| formula | space group | case | method | remark | result | experimental value |
|---|---|---|---|---|---|---|
| Al2PSb | P3m1 | -4.5% biaxial strain in the (0001) plane | PBEsol | - | energy relative to the unstrained cell 48.17 meV/atom; mean in-plane stress, positive in tension -7.181 GPa | - |
| BN | F-43m | +2% biaxial strain in the (111) plane | HSE06@PBE | - | calculated smallest direct gap 10.19 eV | BN (hexagonal (h-BN), P63/mmc): smallest direct gap = 6.4 eV (film, 300 K, photocurrent spectroscopy) |
| hexagonal La2O2S | P-3m1 | +4.5% biaxial strain in the (0001) plane | PW91 | doubtful | hole mass (harmonic mean over directions) 1.968 m_e | - |
| tantalum vanadium boride Ta2VB6 | R-3m | - | PET-OMAD-S (machine-learned potential) | - | bulk modulus 253 GPa | - |
| La-Y-Sn compound LaYSn6 | Fm-3m | - | LDA | - | bulk modulus 70 GPa | - |
| Ti-Cu-In compound Ti2CuIn | I4/mmm | - | MACE-MPA-0 (machine-learned potential) | - | volume 17.0 Å³ per atom | - |
| indium gallium nitride InGa2N3 | P3m1 | - | HSE06 | - | calculated band gap 1.59 eV | - |
| 3C-CSi | - | [110] axis strained uniaxially by -1.6% | GFN1-xTB (tight binding) | doubtful | hole mass (harmonic mean over directions) 0.742 m_e | unstrained CSi (3C, F-43m): hole mass = 0.45 m_e |
| CuAu-ordered In0.5Ga0.5P | P-4m2 | (001)-plane biaxial strain: +3% | HSE06@PBE | - | calculated smallest direct gap 1.493 eV | unstrained In0.5Ga0.5P (alloy, F-43m): band gap = 1.85 eV (direct) |
| sodium chloride NaCl | - | (001)-plane biaxial strain: +0.75% | LDA | - | energy relative to the unstrained cell 0.585 meV/atom; mean in-plane stress, positive in tension 0.588 GPa | - |
| W-Ta compound W2Ta | I4/mmm | - | EAM (force field) | without LO-TO splitting | highest zone-center phonon frequency 183 cm⁻¹ | - |
| SiSn | P-6m2 | +0.75% biaxial strain in the (0001) plane | PBEsol | - | elastic Debye temperature 308.4 K | - |
| ordered Sn0.25Si0.75 | P3m1 | (0001)-plane biaxial strain: +1% | GFN1-xTB (tight binding) | - | energy relative to the unstrained cell 1.977 meV/atom; mean in-plane stress, positive in tension 1.336 GPa | - |
| Pt-Cu-Al compound PtCuAl2 | P3m1 | - | r2SCAN | - | bulk modulus 139 GPa | - |
| calcium gallium carbide CaGaC | P4/nmm | - | r2SCAN | - | calculated band gap 0.00 eV | - |
| c-AsB | - | (001)-plane biaxial strain: +1.5% | PET-OMat-S (machine-learned potential) | - | mean lattice thermal conductivity at 300 K 961.8 W/(m K); lattice thermal conductivity across the c axis at 300 K 972.5 W/(m K); lattice thermal conductivity along the c axis at 300 K 940.4 W/(m K); mean lattice thermal conductivity at 300 K with a single isotope of each element 1083 W/(m K) | unstrained AsB (F-43m): thermal conductivity = 1200 W/(m K) (300 K); unstrained AsB (zincblende, F-43m): thermal conductivity = 1300 W/(m K) (single crystal, 298 K, nearly defect-free) |